Calculated properties

CdHgBe2S4 [P3m1], (11-20) surface, 7.5 Å film | PBE0@PBE | calculated smallest direct gap: 3.506 eV
(11$\bar{2}$0) ZnMgSSe surface [P3m1, trigonal], 10.1 Å thick film | LDA | calculated smallest direct gap: 2.220 eV
GeBi$_{2}$Te$_{4}$ [R$\bar{3}$m, rhombohedral], nanosheet, layer count 2 | LDA | calculated smallest direct gap: 0.585 eV [measured: bulk GeBi2Te4 (R-3m): band gap 0.18 eV]
SnZrS$_{4}$ [P2/m, monoclinic], nanosheet, layer count 2 | r2SCANh | calculated smallest direct gap: 1.820 eV
CaLi$_{4}$N$_{2}$ [I4$_{1}$/amd, tetragonal] | HSEsol | calculated smallest direct gap: 2.461 eV
(111) antifluorite magnesium stannide surface, 11.8 Å thick film | revPBE (remark: doubtful: the gap is so narrow that the bands may be crossed or inverted) | calculated smallest direct gap: 0.791 eV [measured: bulk Mg2Sn (Fm-3m): smallest direct gap 1.2 eV]
(100) AuPS$_{4}$ surface [I$\bar{4}$, tetragonal], 6.6 Å thick film | r²SCAN | calculated smallest direct gap: 1.478 eV
(11$\bar{2}$0) TaSi$_{3}$C$_{4}$ surface [P3m1, trigonal], 6.3 Å thick film | PBEsol | calculated smallest direct gap: 0.488 eV
(001) wolframite indium tantalate surface [P2/c, monoclinic], 5.2 Å thick film | optB88-vdW | calculated smallest direct gap: 2.708 eV
wurtzite AlAs [P63mc], (10-10) surface, 10.5 Å film | rSCAN | calculated smallest direct gap: 2.075 eV [measured: bulk AlAs (F-43m): smallest direct gap 3.1 eV (300 K, at Gamma)]
(110) zinc-blende gallium nitride surface [F$\bar{4}$3m, cubic], 9.6 Å thick film | PBE | calculated smallest direct gap: 1.674 eV [measured: bulk GaN (zincblende, F-43m): band gap 3.24 eV (300 K, direct)]
β-hafnium nitride bromide | HSEsol | calculated smallest direct gap: 3.457 eV
3R-molybdenum disulfide, nanosheet, layer count 2 | LDA | calculated smallest direct gap: 1.695 eV
cadmium telluride (CdTe), film, in (10$\bar{1}$0) orientation,, approx. thickness 12 Å, Se instead of the outermost Te | HSE06@PBE | calculated smallest direct gap: 1.865 eV
RbO$_{3}$Cl [R3m, rhombohedral] | HSE06@PBE | calculated smallest direct gap: 6.993 eV
Ag3PS4 [Pmn21], (100) surface, 11.3 Å film | HSE06@PBE | calculated smallest direct gap: 2.925 eV [measured: bulk Ag3PS4 (Pmn21): band gap 2.43 eV (powder, diffuse reflectance)]
(100) anatase-type zirconia surface, 10.1 Å thick film | HSE06@PBE | calculated smallest direct gap: 5.910 eV [measured: bulk ZrO2 (monoclinic, P21/c): smallest direct gap 5.3 eV (electron energy loss spectroscopy)]
HfZr2Se6 [C2/m] | PBE+D3(BJ) (remark: doubtful: the gap is so narrow that the bands may be crossed or inverted) | calculated smallest direct gap: 0.404 eV
ordered GeS$_{0.5}$Se$_{0.5}$ [P2$_{1}$/m, monoclinic], nanosheet, 1-layer | HSE06@PBE | calculated smallest direct gap: 1.802 eV [measured: bulk GeS0.5Se0.5 (alloy, Pnma): smallest direct gap 1.38 eV (polarised absorption and photoreflectance)]
(010) Al$_{2}$GaScN$_{4}$ surface [Cm, monoclinic], 4.9 Å thick film | PBE | calculated smallest direct gap: 1.735 eV
GaInSSe [R3m, rhombohedral] | PBE+D3(BJ) | calculated smallest direct gap: 0.751 eV
(001) ordered RuGe$_{0.5}$Si$_{0.5}$ surface [P2$_{1}$, monoclinic], 9.7 Å thick film | HSE06 | calculated smallest direct gap: 0.556 eV [measured: bulk RuGe0.5Si0.5 (alloy, P213): band gap 0.2 eV (electrical transport)]
Sc$_{2}$CS [P3m1, trigonal] | HSE03 | calculated smallest direct gap: 1.942 eV
CdZnS2 [R3m], (11-20) surface, 3.9 Å film | HSE06 | calculated smallest direct gap: 3.603 eV